When trigonal Te [P3121] is calculated with DFT-PBE (remark: without LO-TO splitting), the highest zone-center phonon is 130 cm⁻¹. As measured, Te (P3121) has a highest zone-centre phonon of 144 cm⁻¹ (crystalline tellurium (helical chains), Raman spectroscopy).

When CuAl7 [Cmmm] is calculated with DFT-PBEsol (remark: doubtful: the k-mesh, or the interpolation on it, may be too coarse), the density of states within about 0.2 eV of the Fermi level is 0.362 states/eV per atom.

When marcasite-type RuSb2 [Pnnm] (-1.2% biaxial strain in the (001) plane) is calculated with PET-MAD-S 1.6+D3(BJ) (machine-learned potential), the volume is 21 Å³ per atom. Experiment gives unstrained RuSb2 (Pnnm) a volume of 21.05 Å³/atom (diffraction).

When Tl2SnCl6 [Fm-3m] is calculated with DFT-PBE, the electron effective mass is 0.55 electron masses.

We ran PBE+D3(BJ) on CdSnZn2O4 [Imm2] (at 7.5 GPa) and found that its volume is 13 Å³ per atom.

When Li5NiF8 [C2/m] is calculated with PBE+U, the lattice constant a is 10.04 Å, the lattice constant b is 5.803 Å, the lattice constant c is 5.929 Å and the β of the conventional cell is 124.2 °.

We ran DFT-PBEsol on Ta5ZrC3Si3 [Cm] and found that its density of states within about 0.4 eV of the Fermi level is 0.407 states/eV per atom.

We ran hybrid DFT (HSE06) on NaCrO2 [C2/m] (on the lattice of CuCrO2) and found that its largest spin moment on one atom is 2.801 μB.

We ran DFT-PBEsol on CO2 [C2] (under biaxial strain of -1.5% in the (001) plane) and found that its energy relative to the unstrained cell is 4.155 meV/atom and its mean in-plane stress, positive in tension is -4.417 GPa.

We ran DFT-PBE on Li2PbSi [P63/mmc] (remark: doubtful) and found that its density of states within about 0.2 eV of the Fermi level is 0.364 states/eV per atom.

We ran PET-OMat-S (machine-learned potential) on rocksalt LaAs (remark: without LO-TO splitting) and found that its highest zone-center phonon is 111 cm⁻¹.

We ran DFT-PBE on CoNiAl2 [P4/mmm] ((110) plane strained biaxially by -3.6%, remaining dimensions unchanged) and found that its magnetic moment is 0.1 μB per atom.